First-principles data

Compound, Symmetry, Case, Method, Remark, Result, experiment
germanium carbide, Imm2, -, rev-vdW-DF2, -, computed band-gap energy 0.0 eV, -
LuAg2, P6/mmm, -, hybrid DFT (HSE06), -, computed band-gap energy 0.0 eV, -
magnesium metasilicate post-perovskite, Cmcm, -3% isotropic strain within the (001) plane, SCAN, -, computed band-gap energy 6.6 eV, "unstrained MgSiO3 (enstatite, Pbca): band gap 8.8 eV (300 K, normal-incidence specular reflectance)"
NaGaSi, P4/nmm, -, DFT-PBEsol, -, V/N 21 Å³ per atom, -
C6H8Br2N2Ni, P2/c, -, r2SCAN+rVV10, -, average electron effective mass 2.03 m_0, -
ordered Hf2.5Ti0.5Rh4In, P2/m, -2.4% isotropic strain within the (100) plane, PET-OMAD-S (machine-learned potential), -, energy relative to the unstrained structure 14.12 meV/atom; mean in-plane stress (negative in compression) -5.069 GPa, -
LaTiNi, Pnma, -, DFT-PBEsol, without LO-TO splitting, highest Γ-point phonon frequency 243 cm⁻¹, -
vanadium tetraphosphide, C2/c, -, DFT (r2SCAN), -, lattice constant a 5.243 Å; cell parameter along the b axis 10.95 Å; lattice parameter c 5.841 Å; volumetric mass density 3.699 g/cm3; mean nearest-neighbor separation 2.234 Å; β (conventional cell) 110.6 deg, "a = 5.259, b = 10.997, c = 5.879 Å (structure refinement, on the paper's own axes)"
ScMnGe, P-62m, -, optPBE-vdW, -, N(E) within ~0.2 eV of EF 0.546 states/eV per atom; spin polarisation near the Fermi level -28.51 %; largest single-site spin moment (m_max) 2.320 Bohr magnetons, -
AmOI, -, sheet, DFT (r2SCAN), doubtful; without LO-TO splitting, highest Γ-point phonon frequency 431 cm⁻¹, -
BaVO3, P21/m, on the lattice of SrVO3, AM05+U, -, largest single-site spin moment (m_max) 1.023 Bohr magnetons, -
ordered Sn0.5Ge0.5Pb2, P-3m1, P = 3 GPa, MS1, -, N(E) within ~0.4 eV of EF 0.243 states/eV per atom, -
C9H14Cl6N2O4, P2_1, -, DFT (LDA), doubtful: it includes the strain energy of another functional's geometry, formation enthalpy -0.5 eV per atom, -
tetragonal lanthanum orthovanadate, -, -, optB88-vdW, doubtful, harmonic mean of the directional hole effective masses 1.582 m_0, -
TaSn3S8, P-3m1, -, HSE03, -, N(E) within ~0.4 eV of EF 0.142 states/eV per atom, -
HfCd, P4/nmm, -, DFT-PBEsol, -, formation enthalpy -0.1 eV per atom, -